Zr2Ni2GaSb in I-42d | DFT-PBEsol | C44 74.95 GPa | ν (Hill average) 0.259 | longitudinal sound velocity vl (polycrystalline) 5.647 km s⁻¹ | transverse sound velocity vt of the polycrystalline aggregate 3.222 km s⁻¹ | Debye temperature derived from elastic moduli 409.6 K
VAu in P21/m | optB88-vdW | electronic density of states near the Fermi level (within about 0.2 eV) 0.958 states/eV per atom | mean magnitude of the group velocity on the Fermi surface 3.158 10⁵ m/s
AgBrCl in P21/m | DFT (LDA) (remark: doubtful: it relaxed to a cell whose proportions differ from the given one's by over 8%) | average volume per atom 22 Å³ per atom
TiTaNbIr in F-43m, (001)-plane biaxial strain: -1.5% | r2SCAN+SOC | average volume per atom 16 Å³ per atom
NaRbAu2 in P4/mmm | PET-OMAD-S (machine-learned potential) | C44 13.37 GPa | ν (Hill average) 0.310
K2Li4PSb in Pmm2 | DFT-PBEsol (remark: doubtful) | static dielectric constant κ 12
KAu2PSe4 in I222, at p = 3 GPa | DFT-HSE06 | calculated lowest direct bandgap 1.200 eV
TiNiCu2 in P4/nmm | MACE-MPA-0 (machine-learned potential) | formation energy per atom -0.2 eV/atom
MgPbSn4Se5S in Pm | DFT-r2SCAN | Hill-averaged shear modulus GH 18.45 GPa | Hill-averaged Young's modulus 45.64 GPa | Γ-point frequency of the computational cell's topmost phonon branch 254.2 cm^-1 | ν (Hill average) 0.237 | longitudinal sound velocity vl (polycrystalline) 3.037 km s⁻¹ | transverse sound velocity vt of the polycrystalline aggregate 1.783 km s⁻¹
HfNbTa2C4 in P2/m | optB88-vdW (remark: doubtful: it includes the strain energy of another functional's geometry) | formation energy per atom -0.8 eV/atom
Cu2Ga in P-3m1 | PBEsol+D3 | formation energy per atom -0.1 eV/atom
NbPtAl in F-43m | PET-MAD-S 1.6 (machine-learned potential) | frequency of the lowest Γ-point optical mode (negative values denote imaginary frequencies) 200.3 cm^-1 | average κL at room temperature 26.39 W/m-K | κl,avg (300 K, no isotope scattering) 26.52 W/m-K
AtI3 in Cmc21 | rVV10 | average volume per atom 44 Å³ per atom
Ba4Y3LuO10 in Cm, -1% biaxial strain in the (010) plane | r2SCAN+SOC | calculated band-gap energy 3.1 eV
Te in Pm-3m, at p = 4.5 GPa | DFT-PBEsol | average volume per atom 29 Å³ per atom [measured: Te (P3121) at ambient pressure: volume = 33.94 Å³/atom (diffraction)]
LuInB2O6 in R-3 | DFT-r2SCAN | average volume per atom 11 Å³ per atom
KIrS2 in R-3m | DFT-r2SCAN (remark: without LO-TO splitting) | highest phonon wavenumber at q = 0 (without LO–TO splitting) 347 cm^-1
Sr5CaSn2O2 in I4/mmm | vdW-DF2 | formation energy per atom -1.7 eV/atom
MgPtNiAl in F-43m | DFT-r2SCAN | electronic density of states near the Fermi level (within about 0.2 eV) 0.482 states/eV per atom | mean magnitude of the group velocity on the Fermi surface 6.706 10⁵ m/s | unscreened plasma energy averaged over polarisation directions 7.136 eV | product of resistivity and electron mean free path, averaged over directions 7.690 10⁻¹⁶ Ω m²
CaSrAgGa in F-43m | PET-OMAD-S (machine-learned potential) | longitudinal sound velocity vl (polycrystalline) 3.367 km s⁻¹ | transverse sound velocity vt of the polycrystalline aggregate 1.767 km s⁻¹ | Debye temperature derived from elastic moduli 198.2 K
SrClBr in R-3m, (11-20) in-plane biaxial strain of +1%, no out-of-plane cell relaxation | DFT-PBEsol | E_strain 1.337 meV per atom | average in-plane stress (tensile positive) 0.694 GPa
Be2C3 in Pnnm, ε_[010] = +2.4%, uniaxial | DFT-PBEsol | frequency of the lowest Γ-point optical mode (negative values denote imaginary frequencies) 249.9 cm^-1 | average electronic part of the relative permittivity 7.577 | orientationally averaged refractive index in the long-wavelength limit 2.753
In2Ga3As4Sb in R3m, (0001)-plane biaxial strain: -1% | DFT-r2SCAN | frequency of the lowest Γ-point optical mode (negative values denote imaginary frequencies) 29.24 cm^-1
Sc5Ga3N8 in P4mm | DFT-HSE06 | calculated band-gap energy 1.4 eV
Pb2AlTaO6 in Fm-3m | DD-r2SCANH | calculated band-gap energy 4.2 eV
SrTiIrIn in F-43m | N12 | average volume per atom 19 Å³ per atom
MnCoNiZn in F-43m | DFT-r2SCAN | total magnetic moment per atom 1.2 μB per atom
LT-TiPtGe | DFT-HSE06 | calculated band-gap energy 1.7 eV
B2 NiAl in Pm-3m, +4.5% shear strain between [001] and [110] | DFT-r2SCAN | frequency of the lowest Γ-point optical mode (negative values denote imaginary frequencies) 279.6 cm^-1
PNO in Cc | rev-vdW-DF2 | average volume per atom 12 Å³ per atom
wurtzite BP in P63mc, ε_[0001] = -3.6%, uniaxial | DFT-HSE06 | calculated lowest direct bandgap 3.440 eV [measured: BP (F-43m): smallest direct gap = 4.25 eV (film, photo- and electroreflectance)]
TlKHgTe in F-43m | DFT-HSE06 | formation energy per atom -0.5 eV/atom